Compound & Symmetry & Case & experimental value & Method & Remark & Result \\
\hline
(100)-oriented PtRh$_2$Ru surface & I4/mmm, no. 139 & 5.7 Å film & - & hybrid DFT (HSE06) & doubtful: it includes the strain energy of another functional's geometry & surface energy 2.73 J/m2 \\
LiNbO3-type zinc tin trioxide & R3c, no. 161 & Nb$_\text{Sn}$ center, 25% Nb & - & DFT (r2SCAN) & doubtful: the moment doesn't fit the electron count, so bands are partly filled on this k-mesh & net spin moment of the cell 0.875 μB; largest spin moment on one atom 0.431 μB \\
Cs2BrClF12 & R-3 & - & - & DFT (PBEsol) & - & energy of mixing from CsClF6 and CsBrF6 in the R-3 structure 0.178 meV/atom \\
PtGaSi & P4/nmm & - & - & hybrid DFT (HSE06) & - & density of states within about 0.4 eV of the Fermi level 0.288 states/eV per atom \\
ordered InP$_{0.125}$As$_{0.875}$ & Cm, no. 8 & - & - & r2SCAN+rVV10 & - & calculated widest gap near the Fermi level 0.275 eV; calculated gap between filled and empty levels 0.275 eV \\
Ga4AlN2As3 & R3m & (11-20) surface, 5.5 Å film & - & hybrid DFT (HSE06) & doubtful: it includes the strain energy of another functional's geometry & surface energy 0.39 J/m2 \\
SnTi$_2$Pb$_3$O$_9$ & Pmm2, no. 25 & V$_\text{Ti}^{0}$ center, 30-atom cell, from the pure elements & - & r2SCAN+rVV10 & doubtful: it includes the strain energy of another functional's geometry & formation energy 14.23 eV \\
Al3PO7 & R3m & - & - & hybrid DFT (HSE06) & - & calculated widest gap near the Fermi level 7.445 eV; calculated gap between filled and empty levels 7.445 eV \\
PtAu3In2 & C2/m & (100) surface, 19.0 Å film & - & HISS & - & calculated band gap 0.00 eV \\
In$_2$PtY$_6$ & P$\bar{6}$2m, no. 189 & Pt$_\text{i}^{0}$ center, 27-atom cell & - & DFT (PBEsol) & - & density of states within about 0.4 eV of the Fermi level 1.168 states/eV per atom \\
HfZnMgO$_4$ & Imma, no. 74 & - & - & DD-RSH-CAM & - & calculated widest gap near the Fermi level 6.725 eV; calculated gap between filled and empty levels 6.725 eV \\
(110)-oriented Ga$_2$PBi surface & I$\bar{4}$2d, no. 122 & 10.4 Å film & - & DFT (PBEsol) & - & electron affinity 4.16 eV \\
B2 AlPt & Pm$\bar{3}$m, no. 221 & - & AlPt (cubic chiral B20 (FeSi type), P213): band gap = 0 eV (metallic, no gap) & DFT-LDA & - & calculated band gap 0.00 eV \\
Ir$_4$NbMg$_3$ & P4/mmm, no. 123 & Pb$_\text{Mg}$ center (site 3 of 3), 1 in 12 & - & DFT (r2SCAN) & - & lattice constant a 4.410 Å; lattice constant c 6.286 Å; mean distance from the doped site to its 8 nearest neighbours 2.770 Å; change in volume per atom 1.754 % \\
LaAcRb$_2$S$_4$ & P2/m, no. 10 & Cl$_\text{S}$ center (next to 2 Ac, 1 La and 3 Rb), 1 in 16 & - & DFT (r2SCAN) & - & substitution energy 0.61 eV \\
PbMg$_4$Se$_5$ & Imm2, no. 44 & - & - & MACE-MPA-0 (machine-learned potential) & - & shear modulus (Hill average) 9.76 GPa; Young's modulus (Hill average) 27.07 GPa; Poisson's ratio (Hill average) 0.387 \\
Cu$_2$ScYO$_4$ & C2/m, no. 12 & - & - & DFT (PBEsol) & doubtful: it relaxed to a cell whose proportions differ from the given one's by over 8% & volume 13.8 Å³/atom \\
Pt8Au & I4/mmm & neutral N interstitial, 27-atom cell, Pt-rich & - & DFT (PBEsol) & - & formation energy 2.70 eV \\
Zn$_3$As$_2$O$_6$ (zinc orthoarsenite) & P2$_1$/c, no. 14 & - & volume = 15.22 Å³/atom (120 K, diffraction) & DFT (r2SCAN) & - & volume 15.4 Å³/atom \\
ordered GaP$_{0.75}$As$_{0.25}$ & Cc, no. 9 & - & GaP0.75As0.25 (alloy, F-43m): band gap = 2.12 eV (300 K, indirect, single-crystal epitaxial film, optical measurement) & GW (G0W0@PBE) & - & calculated widest gap near the Fermi level 1.853 eV; calculated gap between filled and empty levels 1.853 eV \\
(100)-oriented TiCdNa$_2$O$_4$ surface & I$\bar{4}$, no. 82 & 12.7 Å film & - & DFT (r2SCAN) & - & surface energy 0.93 J/m2 \\
(110)-oriented Ag$_4$Si surface & P$\bar{4}$2$_1$c, no. 114 & 7.7 Å film & - & DFT (PBEsol) & - & calculated band gap 0.00 eV \\
AuAg4In & C2/m & - & - & r2SCAN-L & - & density of states within about 0.2 eV of the Fermi level 0.302 states/eV per atom \\
(010)-oriented ZnCdMgTe$_3$ surface & Cm, no. 8 & 4.5 Å film & - & DFT (r2SCAN) & - & ionization energy 5.82 eV \\
Ba8AuIn2 & C2/m & - & - & DFT (r2SCAN) & - & density of states within about 0.4 eV of the Fermi level 0.917 states/eV per atom \\
(010)-oriented Sc$_5$SeS$_5$ surface & P$\bar{1}$, no. 2 & 5.5 Å film & - & HSE12s & - & calculated band gap 0.00 eV \\
Zn$_2$Ag$_2$Ca$_3$P$_4$ & P$\bar{3}$m1, no. 164 & Ag$_\text{P}^{0}$ center (3-fold site), 33-atom cell, from the pure elements & - & hybrid DFT (HSE06) & doubtful: it includes the strain energy of another functional's geometry & formation energy 3.57 eV \\
tetragonal scheelite bismuth vanadium tetraoxide & - & Ni$_\text{Bi}$ center, 1 in 4 & - & DFT (r2SCAN) & doubtful: the moment doesn't fit the electron count, so bands are partly filled on this k-mesh & net spin moment of the cell 2.593 μB; largest spin moment on one atom 1.687 μB \\
Ga$_3$Al$_3$PAs$_2$Sb$_3$ & Cm, no. 8 & - & - & hybrid DFT (HSE06) & - & mean distance from Ga to its 4 nearest neighbours 2.535 Å; mean distance from Al to its 4 nearest neighbours 2.567 Å \\
NiCo$_2$TiSi$_2$ & P2$_1$/m, no. 11 & - & - & DFT (r2SCAN) & - & volume 11.7 Å³/atom \\
W$_2$La$_2$O$_9$ & P$\bar{1}$, no. 2 & - & formation enthalpy = -2.955 eV/atom & rev-vdW-DF2 & doubtful: it includes the strain energy of another functional's geometry & formation energy -2.97 eV/atom \\
SnBi2As & C2/m & - & - & optPBE-vdW & - & volume 30.4 Å³/atom \\